Computed values

DFT (PBE) gives orthorhombic CrHo3B7 (#63) a volume of 11 Å³ per atom. When CrHo3B7 (Cmcm) is measured, the volume is 11.37 Å³/atom (diffraction). rVV10 gives monoclinic ordered W0.5Mo0.5O3 (#6) (+3% biaxial strain in the (001) plane) (remark: doubtful) a hole mass (harmonic mean over directions) of 1.986 m_e and an energy relative to the unstrained cell of 17.23 meV/atom. DFT (PBE) gives orthorhombic GeHf2O6 (#21) (-1% biaxial strain in the (100) plane) a mean electron mass of 0.65 electron masses. WC gives orthorhombic W3V (#65) (+1% biaxial strain in the (001) plane, other dimensions held) a density of states within about 0.2 eV of the Fermi level of 0.485 states/eV per atom. PW91 gives orthorhombic MnNbB2 (#38) (no spin) (remark: doubtful: it includes the strain energy of another functional's geometry) an energy relative to the ferromagnetic start of 194.8 meV per Mn atom. DFT (PBEsol) gives MoGe (P213) (-1% biaxial strain in the (001) plane) a volume of 15 Å³ per atom. DFT (PBEsol) gives orthorhombic Ga3AsSb2 (#44) a density of 5.509 g/cm³, a mean distance to the nearest neighbour of 2.521 Å, a lattice constant a of 4.224 Å, a lattice constant b of 12.65 Å, a lattice constant c of 5.951 Å and a mean distance from the Ga site to its 4 nearest neighbours of 2.584 Å. DFT (PBE) gives CdZnSSe (Cm) (-1.5% biaxial strain in the (010) plane) a theoretical band gap of 1.1 eV. Measurements on Cd0.5Zn0.5S0.5Se0.5 (wurtzite, P63mc) find a band gap of 2.45 eV (film, 300 K, optical transmission).